DFT results

PBE gives ordered SnSi2.5Ge2.5C in R3m a cell length a of 3.847 Å, a c lattice constant of 66.87 Å, a D_calc of 4.446 g/cm3, a nearest-neighbor distance averaged over all atoms of 2.278 Å, a shortest Si–X distance (X in the first shell) of 1.911 Å and a maximum distance from Si to its first-shell neighbors of 2.420 Å.
rev-vdW-DF2 gives BiGe2SbTe5 in R3m (biaxially strained by -0.8% in the (0001) plane) a cell length a of 4.225 Å, a c lattice constant of 54.01 Å, a D_calc of 6.646 g/cm3, a nearest-neighbor distance averaged over all atoms of 2.964 Å, a shortest Bi–X distance (X in the first shell) of 3.078 Å and a maximum distance from Bi to its first-shell neighbors of 3.206 Å.
PBE predicts that Zn2SeTe in R3m (-2% biaxial strain in the (0001) plane) has a cell length a of 4.136 Å, a c lattice constant of 20.90 Å, a D_calc of 5.429 g/cm3, a nearest-neighbor distance averaged over all atoms of 2.516 Å, a shortest Te–X distance (X in the first shell) of 2.601 Å and a maximum distance from Te to its first-shell neighbors of 2.668 Å.
PBEsol predicts that Cu2ZnO4 in I41/amd has a cell length a of 5.418 Å, a c lattice constant of 10.39 Å, a D_calc of 5.586 g/cm3, a nearest-neighbor distance averaged over all atoms of 1.855 Å, a shortest Cu–X distance (X in the first shell) of 1.836 Å and a maximum distance from Cu to its first-shell neighbors of 1.836 Å.
PBEsol gives AlAsIn2P2 in Cm (uniaxially strained by +2% along [010]) a cell length a of 13.57 Å, a b lattice parameter of 4.182 Å, a c lattice constant of 5.736 Å, a D_calc of 4.421 g/cm3, a nearest-neighbor distance averaged over all atoms of 2.450 Å and a shortest Al–X distance (X in the first shell) of 2.360 Å.
PBEsol predicts that B2Fe3Ni in Fmm2 has a cell length a of 4.164 Å, a b lattice parameter of 7.036 Å, a c lattice constant of 7.094 Å, a D_calc of 7.920 g/cm3, a nearest-neighbor distance averaged over all atoms of 2.118 Å and a shortest B–X distance (X in the first shell) of 2.082 Å.
r2SCAN gives MgY2O4 in I4/mmm a cell length a of 3.762 Å, a c lattice constant of 11.77 Å, a D_calc of 5.305 g/cm3 and a nearest-neighbor distance averaged over all atoms of 2.030 Å.
PBE predicts that CIn2O in P4/mmm (biaxially strained by +2% in the (001) plane) has a cell length a of 3.508 Å, a c lattice constant of 4.584 Å, a D_calc of 7.585 g/cm3, a nearest-neighbor distance averaged over all atoms of 2.292 Å, a shortest C–X distance (X in the first shell) of 2.292 Å and a maximum distance from C to its first-shell neighbors of 2.480 Å.
PBE+D3(BJ) gives ordered In0.75Ga0.25Se0.5S0.5 in P3m1 (biaxially strained by +3% in the (0001) plane) a cell length a of 3.990 Å, a c lattice constant of 15.94 Å, a D_calc of 4.806 g/cm3, a nearest-neighbor distance averaged over all atoms of 2.578 Å, a shortest Ga–X distance (X in the first shell) of 2.476 Å and a maximum distance from Ga to its first-shell neighbors of 2.625 Å.
PBEsol gives a two-dimensional crystal of MoO4Ta a cell length a of 2.878 Å, a b lattice parameter of 4.995 Å, a nearest-neighbor distance averaged over all atoms of 2.038 Å, a thickness between the outermost atoms of 2.383 Å, a shortest O–X distance (X in the first shell) of 2.036 Å and a maximum distance from O to its first-shell neighbors of 2.064 Å.
PBE predicts that HfWTi2O8 in P-4m2 (+2% biaxial strain in the (110) plane) has a cell length a of 3.923 Å, a c lattice constant of 9.992 Å, a D_calc of 6.332 g/cm3, a nearest-neighbor distance averaged over all atoms of 1.988 Å, a shortest Hf–X distance (X in the first shell) of 2.036 Å and a maximum distance from Hf to its first-shell neighbors of 2.151 Å.
rev-vdW-DF2 predicts that BN in Fmm2 (-3% uniaxial strain along [001]) has a cell length a of 2.531 Å, a b lattice parameter of 6.514 Å, a c lattice constant of 4.214 Å, a D_calc of 2.372 g/cm3, a nearest-neighbor distance averaged over all atoms of 1.419 Å and a shortest N–X distance (X in the first shell) of 1.419 Å. When unstrained BN (phase not stated) is measured, the density is 2.27 g/cm³ (ceramic).
r2SCAN predicts that MgZnSi2O6 in C2/c has a cell length a of 9.680 Å, a b lattice parameter of 9.072 Å, a c lattice constant of 5.281 Å, a D_calc of 3.699 g/cm3, a nearest-neighbor distance averaged over all atoms of 1.695 Å and a conventional unit cell angle β of 110.5 degrees.
rev-vdW-DF2 gives WGeSiO6 in P2 (+1.6% biaxial strain in the (010) plane) a cell length a of 5.471 Å, a b lattice parameter of 4.896 Å, a c lattice constant of 5.905 Å, a D_calc of 4.114 g/cm3, a nearest-neighbor distance averaged over all atoms of 1.696 Å and a shortest Si–X distance (X in the first shell) of 1.598 Å.
PBE predicts that nickeline (nickel arsenide) (P = 10 GPa) has a cell length a of 3.573 Å, a c lattice constant of 4.929 Å, a D_calc of 8.144 g/cm3, a nearest-neighbor distance averaged over all atoms of 2.403 Å, a shortest As–X distance (X in the first shell) of 2.403 Å and a maximum distance from As to its first-shell neighbors of 2.403 Å. When NiAs (NiAs type, P63/mmc) at ambient pressure is measured, a = 3.61, c = 5.03 Å (composition may deviate from nominal). When NiAs (niccolite, P63/mmc) at ambient pressure is measured, the density is 7.776 g/cm³ (X-ray density).
PBE+U predicts that LiMnO4V in Cmcm has a cell length a of 5.869 Å, a b lattice parameter of 8.834 Å and a c lattice constant of 6.386 Å. Experiment gives it a = 5.764, b = 8.742, c = 6.363 Å (297 K, diffraction, on the paper's own axes).
r2SCAN+D3(BJ) gives GaAl2B3N6 in P-6m2 a cell length a of 2.877 Å, a c lattice constant of 20.88 Å, a D_calc of 2.663 g/cm3 and a nearest-neighbor distance averaged over all atoms of 1.661 Å.
LDA gives ordered GaP0.5As0.5 in P3m1 (uniaxially strained by -0.8% along [0001]) a cell length a of 3.882 Å, a c lattice constant of 19.04 Å, a D_calc of 4.918 g/cm3, a nearest-neighbor distance averaged over all atoms of 2.364 Å, a shortest Ga–X distance (X in the first shell) of 2.334 Å and a maximum distance from Ga to its first-shell neighbors of 2.423 Å.
PBEsol predicts that BiFeO6Sc2 in Cm (biaxially strained by -2% in the (001) plane) has a cell length a of 8.241 Å, a b lattice parameter of 5.881 Å, a c lattice constant of 6.829 Å, a D_calc of 4.523 g/cm3, a nearest-neighbor distance averaged over all atoms of 1.927 Å and a shortest Sc–X distance (X in the first shell) of 1.939 Å.
r2SCAN gives ordered Hf0.5Ti0.5MoO4 in P2/m a cell length a of 4.679 Å, a b lattice parameter of 3.144 Å, a c lattice constant of 9.355 Å, a D_calc of 6.591 g/cm3, a nearest-neighbor distance averaged over all atoms of 2.001 Å and a conventional unit cell angle β of 90.20 degrees.
PBE predicts that SiWO5 in I4mm (at 1.5 GPa) has a cell length a of 4.944 Å, a c lattice constant of 8.553 Å, a D_calc of 4.637 g/cm3, a nearest-neighbor distance averaged over all atoms of 1.722 Å, a shortest Si–X distance (X in the first shell) of 1.692 Å and a maximum distance from Si to its first-shell neighbors of 1.716 Å.
PBE predicts that NbO8Ti3 in C222 has a cell length a of 5.464 Å, a b lattice parameter of 9.736 Å, a c lattice constant of 5.466 Å, a D_calc of 4.163 g/cm3, a nearest-neighbor distance averaged over all atoms of 1.970 Å and a shortest Ti–X distance (X in the first shell) of 1.948 Å.
PBE gives LiNiSi2 in Cmcm a cell length a of 3.361 Å, a b lattice parameter of 17.79 Å, a c lattice constant of 3.819 Å, a D_calc of 3.545 g/cm3 and a nearest-neighbor distance averaged over all atoms of 2.417 Å.
PBEsol gives AsGaInN in P3m1 (uniaxially strained by -1.2% along [11-20]) a cell length a of 3.749 Å, a c lattice constant of 12.48 Å, a D_calc of 6.032 g/cm3, a nearest-neighbor distance averaged over all atoms of 2.190 Å, a shortest As–X distance (X in the first shell) of 2.357 Å and a maximum distance from As to its first-shell neighbors of 2.669 Å.